{"compound": "C2 Hf3 Mo1 N2", "space_group": "R-3m, #166", "method": "DFT-r2SCAN", "V/N [Å3/atom]": 11.4}
{"compound": "NiAs-type AlAs", "space_group": "P63/mmc", "system": "-1% biaxial strain in the (0001) plane", "method": "DFT-r2SCAN", "V/N [Å3/atom]": 17.9, "lab value": "unstrained AlAs (F-43m): volume = 22.67 Å³/atom (diffraction)"}
{"compound": "F1 O3 Sc1 Sr2", "space_group": "P4/nmm, #129", "method": "DFT-r2SCAN", "V/N [Å3/atom]": 15.1}
{"compound": "SrCu2S4", "space_group": "I41/a", "method": "MACE-MPA-0 (machine-learned potential)", "V/N [Å3/atom]": 21.7}
{"compound": "Cr1 N4 Nb1 Ti2", "space_group": "Cm, #8", "system": "up-up-down magnetic order", "method": "DFT-r2SCAN", "V/N [Å3/atom]": 9.7}
{"compound": "Ag2 Hg1 S1 Si1 Te3", "space_group": "Cm, #8", "method": "DFT-PBEsol", "V/N [Å3/atom]": 28.2}
{"compound": "In5AlAs2P4", "space_group": "P1", "system": "+0.5% biaxial strain in the (010) plane", "method": "DFT-PBEsol", "V/N [Å3/atom]": 25.4}
{"compound": "Ta1 Zn3", "space_group": "I4/mmm, #139", "method": "DFT-r2SCAN", "V/N [Å3/atom]": 14.9}
{"compound": "Ga1 O4 Sb1", "space_group": "Pnc2, #30", "method": "mBEEF", "V/N [Å3/atom]": 10.6}
{"compound": "Al3 Co1 Ni2", "space_group": "P4/mmm, #123", "method": "MACE-MPA-0 (machine-learned potential)", "V/N [Å3/atom]": 11.9}
{"compound": "Al1 As6 Ga3 In2", "space_group": "C2, #5", "system": "C2 chemical order, 36% hetero-pairs", "method": "DFT-r2SCAN", "V/N [Å3/atom]": 24.5}
{"compound": "C8H4N2", "space_group": "P21/c, #14", "system": "pressurized to 2 GPa", "method": "r2SCAN+D3(BJ)", "V/N [Å3/atom]": 9.8, "lab value": "C8H4N2 (P21/c) at ambient pressure: volume = 11.77 Å³/atom (293 K, diffraction)"}
{"compound": "Ti5In2Sn", "space_group": "I4/mmm", "method": "DFT-r2SCAN", "V/N [Å3/atom]": 18.5}
{"compound": "MgZr8", "space_group": "P6/mmm", "method": "DFT-r2SCAN", "V/N [Å3/atom]": 22.7}
{"compound": "NiAs-type IrSn", "space_group": "P63/mmc", "system": "at 6 GPa", "method": "SG4", "V/N [Å3/atom]": 18.6, "lab value": "IrSn (P63/mmc) at ambient pressure: volume = 19.05 Å³/atom (diffraction)"}
{"compound": "Hf3 S4 Se4 W1", "space_group": "Cm, #8", "system": "Cm chemical order, 33% hetero-pairs", "method": "PET-MAD-S 1.6 (machine-learned potential)", "V/N [Å3/atom]": 23.1}
{"compound": "Al5 Ni1 Rh1 Ru3", "space_group": "P4mm, #99", "method": "SevenNet-l3i5 (machine-learned potential)", "V/N [Å3/atom]": 13.4}
{"compound": "Cd2 Mg1 O5 Zn2", "space_group": "P1, #1", "system": "(001) in-plane biaxial strain of -1%", "method": "DFT-PBEsol", "remark": "doubtful: it relaxed to a cell whose proportions differ from the given one's by over 8%", "V/N [Å3/atom]": 13.4}
{"compound": "Sb1 Sc3 Se2 Te4", "space_group": "Pm, #6", "method": "BEEF-vdW", "V/N [Å3/atom]": 30.3}
{"compound": "tetrataenite (FeNi)", "system": "under uniaxial strain of +2.4% in the [001] direction", "method": "PET-OMat-S (machine-learned potential)", "V/N [Å3/atom]": 11.3, "lab value": "unstrained FeNi (P4/mmm): volume = 11.49 Å³/atom (diffraction)"}
{"compound": "Ag1 Al5 Cu2 Ni2", "space_group": "C2/m, #12", "system": "(010) in-plane biaxial strain of -2.4%", "method": "DFT-PBEsol", "V/N [Å3/atom]": 13.4}
{"compound": "Au2 Cu1 Mg3 Y3", "space_group": "P-62m, #189", "system": "(11-20) in-plane biaxial strain of -1.2%", "method": "DFT-r2SCAN", "V/N [Å3/atom]": 21.9}
{"compound": "B3 N6 Na1 Pb2 Sr2", "space_group": "Fmmm, #69", "method": "AM05", "V/N [Å3/atom]": 15.2}
{"compound": "Rb3NbTe4", "space_group": "I-43m", "method": "DFT-HSE06", "V/N [Å3/atom]": 44.2}